DFT results

Cs2AgInF6 (Fm-3m), on the lattice of Cs2NaInF6 / PBEsol / Voigt–Reuss–Hill shear modulus 16.48 GPa / VRH-averaged elastic modulus E 45.38 GPa / C$_{11}$ 93.52 GPa / C$_{12}$ 45.38 GPa / C$_{44}$ 12.73 GPa
TiSnSe$_{4}$, 2D sheet, strained +1.6% along both in-plane axes / PET-MAD-S 1.6 (machine-learned potential) / elastic strain energy 4.762 meV per atom / mean in-plane 2D stress (positive = tensile) 1.166 N/m
wurtzite magnesia / PBE / lowest zone-centre optic mode frequency (negative when imaginary) 185.8 cm⁻¹ / ⟨ε$_{∞}$⟩ 3.027 [experiment: MgO (phase not stated): electronic permittivity 2.95 (square of refractive index, labelled sodium D line)]
monoclinic ordered Hf$_{0.6}$Zr$_{0.4}$N (C2/m, monoclinic), uniaxially strained by -3% along [100], zero transverse strain / AM05 / DOS within ~0.2 eV of E$_{F}$ 0.303 states/eV per atom
HfZr3S8 (P-4m2), at 3 GPa / HSE06@PBE / theoretical band gap E$_{g}$ 1.7 eV
rhombohedral La$_{2}$ZnMoO$_{6}$ (R$\bar{3}$, rhombohedral) / PBE / DOS within ~0.2 eV of E$_{F}$ 0.463 states/eV per atom / spin polarization around the Fermi energy 100 % / highest spin magnetic moment among all atomic sites 1.512 μB
ZrScInC (P-6m2) / revTPSS / DOS within ~0.2 eV of E$_{F}$ 0.599 states/eV per atom
vanadium(IV) selenide, 2D sheet, uniaxial Δa/a$_{0}$ = -1.5%, with a the shortest lattice vector / PBE / work function 5.0 eV
rhombohedral Bi$_{2}$NiAlO$_{6}$ (R3, rhombohedral) / PET-OMat-S (machine-learned potential) / incompressibility 113 GPa
tetragonal Cs$_{2}$RbI$_{3}$ (I4/mmm, tetragonal), under uniaxial strain of -1.5% in the [001] direction / PBEsol / volume 53 Å^3/atom
tetragonal MgSn$_{5}$O$_{6}$ (P4mm, tetragonal), under biaxial strain of -1.2% in the (001) plane / HSE06@PBE / theoretical band gap E$_{g}$ 0.7 eV
ordered In0.25Ga0.25Al0.5N (#8), uniaxially strained by +2.4% along [010] / SCAN / theoretical band gap E$_{g}$ 2.3 eV
YAgSn (P-62m) / PET-OMAD-S (machine-learned potential) / incompressibility 76 GPa
tetragonal BNO$_{4}$ (I$\bar{4}$, tetragonal) / PBEsol / ε$_{s}$ 6
trigonal VSnS$_{4}$ (P3m1, trigonal), under biaxial strain of -1% in the (0001) plane / PBE+D3(BJ) / lattice parameter along the a axis 3.436 Å / lattice parameter c 11.49 Å / mass per unit volume 4.212 g/cc / avg. NN distance r$_{NN}$ 2.460 Å / smallest first-neighbour distance of vanadium 2.396 Å / maximum distance from V to its first-shell neighbors 2.402 Å
monoclinic ordered In$_{0.75}$Al$_{0.25}$P (Cm, monoclinic), under uniaxial strain of -0.8% in the [001] direction / PBE / volume 25 Å^3/atom
tetragonal CoFe$_{7}$N$_{2}$ (P4/mmm, tetragonal) / r2SCAN (remark: doubtful: it includes the strain energy of another functional's geometry) / formation energy from the elements 0.0 eV/atom
orthorhombic HfPbSi$_{2}$O$_{8}$ (Pmmm, orthorhombic) / PBE / theoretical minimum direct band gap 0.337 eV
orthorhombic Cs$_{2}$PtBr$_{3}$F$_{3}$ (Fmm2, orthorhombic) / r²SCAN+D3(BJ)+SOC / theoretical minimum direct band gap 1.728 eV
tetragonal AuIn$_{3}$ (P4/mmm, tetragonal) / MACE-MPA-0 (machine-learned potential) (remark: doubtful: it relaxed to a cell whose proportions differ from the given one's by over 8%) / lowest zone-centre optic mode frequency (negative when imaginary) 18.79 cm⁻¹
hexagonal Li$_{6}$SbBi (P$\bar{6}$m2, hexagonal) / PBE / mass per unit volume 3.779 g/cc / avg. NN distance r$_{NN}$ 2.735 Å / lattice parameter along the a axis 4.736 Å / lattice parameter c 8.424 Å / mean distance between the Li site and its first-shell neighbors 3.001 Å
monoclinic Ca$_{5}$EuAg$_{3}$Si$_{5}$ (Cm, monoclinic) / PBE+U / magnetic moment 0.5 μ_B/atom
zinc-blende germanium carbide / SCAN / orientationally averaged effective hole mass (harmonic average) 0.318 m0
GeSiO4 (P2), -1% uniaxial strain along [001] / PBEsol / effective mass of electrons 0.51 m0
cubic caesium cadmium bromide / PBEsol / incompressibility 29 GPa
tetragonal Sr$_{2}$TiRuO$_{6}$ (P4/mmm, tetragonal), (100) in-plane biaxial strain of +3.6%, no out-of-plane cell relaxation / PBEsol / theoretical band gap E$_{g}$ 0.0 eV
rock-salt ZrN (Fm-3m), -1% biaxial strain in the (001) plane / PET-MAD-S 1.6 (machine-learned potential) / lowest zone-centre optic mode frequency (negative when imaginary) 468.4 cm⁻¹
AlB2-type molybdenum diboride / PBEsol / DOS within ~0.4 eV of E$_{F}$ 0.484 states/eV per atom
tetragonal BaZrO$_{2}$Se (P4/mmm, tetragonal), under 2.5 GPa pressure / r2SCAN / theoretical band gap E$_{g}$ 2.1 eV
α-vanadia (Pmmn, orthorhombic), under biaxial strain of -1.5% in the (100) plane / PBE / effective mass of electrons 2.90 m0
α-diselenium dibromide, under biaxial strain of -0.8% in the (010) plane / rev-vdW-DF2 / volume 28 Å^3/atom [experiment: unstrained SeBr (Aea2): volume 31.48 Å³/atom (diffraction)]
monoclinic MgMnOSe (Pm, monoclinic) / PBE / volume 15 Å^3/atom